First-principles data

- PtTe$_2$ (Pnma, #62): r2SCAN+rVV10 free-carrier plasma energy without interband screening 3.42 eV, smallest principal Drude plasma energy ħω_p 3.13 eV, position of the lowest plasmon resonance 18.42 eV, LSPR quality factor −ε′/ε″ (λ = 633 nm) 0.06, solar absorptance α$_s$ (opaque) 40 %, fraction of daylight transmitted by a 10-nm-thick film 19 %; vs experiment: PtTe2 (P-3m1): plasma energy = 3.43 eV (in the basal plane, 10 K, Drude-Lorentz fit to infrared conductivity)